Calculated properties

DFT-HSE06 predicts that Fe<sub>3</sub>GeO<sub>4</sub> (space group #121) (at 6 GPa) (remark: not the ground state) has a net magnetic moment μ of 1.50 μB/atom.
In the lab, C8H4N2S2 (P21/c) shows a volume of 11.69 Å³/atom (153 K, diffraction). r²SCAN+rVV10 predicts that C8H4N2S2 (space group P21/c) has a volume per atom of 11.2 Å³/atom.
BEEF-vdW predicts that Cd<sub>2</sub>Pd<sub>3</sub>Sc (space group #123) has a K<sub>0</sub> of 100 GPa.
DFT-PBEsol predicts that Nb2BiS6 (space group C2/m) has an enthalpy of formation of -0.70 eV/atom.
WC predicts that AgBiSiSe4 (space group C2) (C2 order) (remark: doubtful: it includes the strain energy of another functional's geometry) has an enthalpy of formation of -0.23 eV/atom.
revPBE0 predicts that As<sub>3</sub>In<sub>7</sub>P<sub>4</sub> (space group #160) (R3m-type order, 14% pairs of dissimilar atoms) (remark: doubtful: it includes the strain energy of another functional's geometry) has an E − E(R3m order, 29% unlike pairs) of -0.077 meV/atom.
HISS gives AgCo<sub>3</sub>Fe (space group #63) (constrained to the FePd<sub>3</sub>Ag lattice) a net magnetic moment μ of 1.86 μB/atom.
MS0 gives Al<sub>4</sub>BGaP<sub>6</sub> (space group #8) (uniaxial [010] strain of +2%) a calculated E<sub>gap</sub> of 1.66 eV.